First-principles data

Formula	Symmetry	Case	Functional	Remark	Result	measured
orthorhombic PuIn₂	Cmmm, No. 65	(100)-plane biaxial strain: +1.5%	HSE	not the ground state	net spin moment 0.00 μ_B/atom	-
rhombohedral HfTi₂Cr₂N₅	R3m, No. 160	-	r²SCAN	-	mean density of states in a window of roughly ±0.2 eV centred on EF 0.287 states/eV per atom; spin polarization P close to the Fermi level -25.79 %; largest single-site spin moment (m_max) 2.411 μB	-
tetragonal SnGe₄SeTe₄	I4/mmm, No. 139	-	GGA-PBEsol	-	average volume per atom 25.9 Å³/atom	-
tetragonal Sc₃RhCo₂	I4/mmm, No. 139	at 4.5 GPa	GGA-PBEsol	-	net spin moment 0.00 μ_B/atom	-
rhombohedral HgMg₃S₄	R3m, No. 160	-	GGA-PBEsol	-	softest optical mode frequency at q = 0 (negative if unstable) 29.16 1/cm	-
monoclinic SnMnO₄	P2₁/c, No. 14	-	optB88-vdW	-	largest single-site spin moment (m_max) 2.619 μB	-
tetragonal Cs₂UO₄ (caesium uranate)	I4/mmm, No. 139	(001)-plane biaxial strain: +1.5%	r2SCAN+D3(BJ)	-	softest optical mode frequency at q = 0 (negative if unstable) 67.47 1/cm; ⟨ε∞⟩ 3.814; mean long-wavelength refractive index 1.953; birefringence (ne − no) -0.212	-
hexagonal V₅Ge₃	P6₃/mcm, No. 193	[11̄00] axis strained uniaxially by +2%	PET-OMat-S (machine-learned potential)	doubtful: this method may have relaxed the cell to another structure than the given one	average volume per atom 14.1 Å³/atom	unstrained V5Ge3 (P63/mcm): volume 14.23 Å³/atom (diffraction)
BiN2F5	Immm	+3% biaxial strain in the (100) plane, other dimensions held	rev-vdW-DF2	-	E_strain -0.777 meV per atom; direction-averaged in-plane stress σip (positive for tension) 0.410 GPa	-
tetragonal SrBaAs	I4/mmm, No. 139	-	PET-OMat-S (machine-learned potential)	-	formation energy -0.80 eV/atom	-
tetragonal CaCdZnSi₂	I4̄m2, No. 119	-	SCAN	-	mean density of states in a window of roughly ±0.2 eV centred on EF 0.228 states/eV per atom	-
tetragonal PdNi₂Sn	P4/mmm, No. 123	-	PBEsol+SOC	-	theoretical band gap Eg 0.00 eV	-
tetragonal Co₅Ga₄Al	P4/mmm, No. 123	-	GGA-PBEsol	-	G_Hill 85.16 GPa; VRH-averaged elastic modulus E 223.8 GPa; elastic tensor component C11 260.1 GPa; elastic tensor component C12 171.6 GPa; elastic tensor component C13 168.9 GPa; elastic tensor component C33 262.6 GPa	-
Eu3ScPt4	P4/mmm	-	SevenNet-0 (machine-learned potential)	-	average volume per atom 22.1 Å³/atom	-
trigonal SrGaSiH	P3m1, No. 156	+2.4% biaxial strain in (101̄0), no Poisson relaxation	GGA-PBEsol	-	softest optical mode frequency at q = 0 (negative if unstable) 116.8 1/cm	-
monoclinic Sn₈S₄SeTe₃	C2/m, No. 12	-	r²SCAN	-	formation energy -0.33 eV/atom	-
tetragonal RbCu₂Zn₂As₃	P4̄m2, No. 115	-	PET-OMat-S (machine-learned potential)	-	elastic tensor component C44 16.66 GPa; VRH Poisson's ratio 0.312; longitudinal wave velocity of the polycrystalline aggregate 3.238 km/s; transverse wave speed cT in a polycrystalline solid 1.691 km/s; θD^el 202.6 K	-
monoclinic CaTiCl₅	C2/c, No. 15	-	PBEsol+DMFT	-	largest persistent d-electron local moment in the paramagnet 1.000 μB; instantaneous d-shell moment (maximum over sites) 1.394 μB	-
trigonal Mo₂S₂SeTe	P3m1, No. 156	-3% biaxial strain in (0001), no Poisson relaxation	rev-vdW-DF2	-	softest optical mode frequency at q = 0 (negative if unstable) 33.97 1/cm	-
rhombohedral BaCuZn₂	R3m, No. 160	-	AM05	-	mean density of states in a window of roughly ±0.2 eV centred on EF 0.586 states/eV per atom; mean magnitude of the group velocity on the Fermi surface 5.345 10⁵ m/s; ΔE relative to Cmcm 5.98 meV per atom	-
PbHgSe2	P3m1	-	r²SCAN	-	lattice parameter a 4.349 Å; c lattice constant 7.368 Å; crystallographic density Dx 7.783 g/cm3; average nearest-neighbor distance 2.732 Å; shortest Pb nearest-neighbor distance 2.902 Å	-
orthorhombic TaW₃S₄Se₄	Imm2, No. 44	-	HSE06+D3(BJ)	-	theoretical band gap Eg 0.00 eV	-
trigonal Sr₃Ga₃Si₂SbO₁₄	P321, No. 150	-	GGA-PBEsol	doubtful	direction-averaged hole mass mh (harmonic mean) 4.439 m₀	-
Hf2ZrTiN4	C2/m	-	GGA-PBEsol	-	theoretical band gap Eg 0.00 eV	-
cubic MoPt₃	Pm3̄m, No. 221	(001)-plane biaxial strain: -1.5%	HSE	-	net spin moment 0.55 μ_B/atom	-
tetragonal YFeCd₅	P4/mmm, No. 123	(110)-plane biaxial strain: -1.6%	HSE	not the ground state	mean density of states in a window of roughly ±0.4 eV centred on EF 0.439 states/eV per atom; largest single-site spin moment (m_max) 3.137 μB	-
ZrPtS4	P2/m	-1% biaxial strain in the (100) plane	MACE-MPA-0+D3(BJ) (machine-learned potential)	-	average volume per atom 20.0 Å³/atom	-
tetragonal HfZrPt₂AlBi	I4̄, No. 82	[001] axis strained uniaxially by -1%	r²SCAN	-	lattice parameter a 6.367 Å; c lattice constant 12.54 Å; crystallographic density Dx 11.71 g/cm3; average nearest-neighbor distance 2.667 Å; minimum distance from Bi to its nearest neighbors 2.812 Å; maximum first-shell bond length around bismuth 3.194 Å	-
SnSeS	P2/m	-	HSE	-	mean density of states in a window of roughly ±0.2 eV centred on EF 0.056 states/eV per atom	-
Ru7Pt	Fmm2	-	PET-OMat-S (machine-learned potential)	-	formation energy 0.02 eV/atom	-
BaNiBiO6	P312	-	mTASK	-	mean density of states in a window of roughly ±0.2 eV centred on EF 0.770 states/eV per atom; spin polarization P close to the Fermi level -99.81 %; largest single-site spin moment (m_max) 0.146 μB	-
orthorhombic Mn₂N (dimanganese nitride)	Pnnm, No. 58	(001)-plane biaxial strain: +2%	HSE	-	largest single-site spin moment (m_max) 3.413 μB	unstrained Mn2N (orthorhombic, Pbcn): ordered moment 1.6 μB (for Mn, 120 K)